[HSE06] HgZn3SSe3 (Cm): volume = 24 Å³/atom
[optPBE-vdW] Sn3S3Se2Te (P3m1): volume = 27 Å³/atom
[optPBE-vdW] Hf2TaIr intermetallic (P4/mmm): volume = 19 Å³/atom
[MACE-MPA-0 (machine-learned potential)] HfTi3C2As2 (P3m1): volume = 14 Å³/atom
[PET-OMat-S (machine-learned potential)] CuNbGe (copper niobium germanide) (I4/mmm): volume = 15 Å³/atom
[r²SCAN] Sc3ZnAl3Ge2 (scandium zinc aluminum germanide) (P-62m): volume = 18 Å³/atom
[r²SCAN+rVV10] Ni2SiO4 (Fd-3m), biaxial ε∥ = -0.8%, (110) plane: volume = 9 Å³/atom [observed: unstrained Ni2SiO4 (Fd-3m): volume 9.30 Å³/atom (293 K, diffraction)]
[PET-OMAD-S (machine-learned potential)] IrGe (P63/mmc): volume = 16 Å³/atom [observed: IrGe (Pnma): volume 15.37 Å³/atom (diffraction)]
[PBEsol] GaAl3N4 (gallium aluminum nitride) (P-4m2), biaxial ε∥ = -1.2%, (001) plane: volume = 11 Å³/atom
[PET-OMAD-S+D3(BJ) (machine-learned potential)] Li2ZnI4 (lithium zinc iodide) (Cmmm): volume = 26 Å³/atom [observed: Li2ZnI4 (Pnma): volume 31.79 Å³/atom (diffraction)]
[MS-PBEl] BaCaN4 (barium calcium nitride) (C2): volume = 16 Å³/atom
[r²SCAN] Ga2AlSb3 (gallium aluminum antimonide) (P3m1): volume = 29 Å³/atom
[HSE06] Mg2RuPtCu4 intermetallic (I4/mmm): volume = 14 Å³/atom
[OFR2] K2La2SSe3 (P3m1): volume = 31 Å³/atom
[r²SCAN+D3(BJ)-ATM] Rb3YCl6 (rubidium yttrium chloride) (R-3): volume = 35 Å³/atom
[r²SCAN] Cs2LiSb (cesium lithium antimonide) (F-43m): volume = 39 Å³/atom
[r²SCAN] TiSiC2 (P-4m2), under an applied pressure of 6 GPa: volume = 11 Å³/atom
[HSE06] ScZrN2 (scandium zirconium nitride) (R-3m): volume = 12 Å³/atom
[HSE06] half-Heusler TiPtGe (F-43m), biaxial ε∥ = -1.6%, (001) plane: volume = 17 Å³/atom
[PET-MAD-S 1.6 (machine-learned potential)] VCrB2 (vanadium chromium boride) (Amm2), under an applied pressure of 5 GPa: volume = 8 Å³/atom
[PBEsol] CdHgZn2Te4 (cadmium mercury zinc telluride) (Cm), -1% axial strain in the [100] direction: volume = 31 Å³/atom
[BEEF-vdW] zinc-blende InSb, +2.4% axial strain in the [001] direction: volume = 38 Å³/atom [observed: unstrained InSb (F-43m): volume 33.98 Å³/atom (diffraction)]
[r²SCAN+SOC] Ta5WCN5 (P3m1): volume = 11 Å³/atom
[optB86b-vdW+U] YPt5Al2 intermetallic (I4/mmm): volume = 16 Å³/atom
[SG4] Ge3Si2C (P3m1), biaxial ε∥ = -0.5%, (10-10) plane: volume = 18 Å³/atom
[PBEsol] Cd2HgSe3 (Cmc21): volume = 28 Å³/atom
[PBEsol] La2SnTe (lanthanum tin telluride) (R-3m): volume = 34 Å³/atom
[PET-OMAD-S (machine-learned potential)] Mg6S5Se (C2/m): volume = 18 Å³/atom
[HSE12+SOC] MgYCuAsP (Cm): volume = 20 Å³/atom
[r²SCAN] LaGeNO2 (Imma): volume = 12 Å³/atom
[PET-MAD-S 1.6 (machine-learned potential)] Cd2PbSSeTe (I4mm): volume = 26 Å³/atom
[PET-OMat-S (machine-learned potential)] Sc2LaAl9 intermetallic (R-3m): volume = 19 Å³/atom